Crystal & Space group & Case & Functional & Computed widest gap in the density of states around E$_{F}$ [eV] & Computed HOMO-LUMO energy gap ΔE$_{HL}$ [eV] & experiment \\
\hline
PbCl2-type calcium fluoride & - & - & DFT-HSE06 & 10.09 & 10.09 & CaF2 (Fm-3m): band gap 12.0 eV \\
cadmium sulphide & P6$_{3}$mc & - & rSCAN & 1.544 & 1.544 & CdS (phase not stated): band gap 2.4 eV (direct, bulk) \\
platinum(IV) sulfide & Fd$\bar{3}$m & neutral S-on-Pt antisite (SPt), simulation box of 24 atoms & DD-r2SCANH & 1.014 & 1.014 & undoped PtS2 (P-3m1): band gap 0.95 eV (layer-type structure) \\
BeP2 & C2/c & - & optB86b-vdW & 0.877 & 0.877 & - \\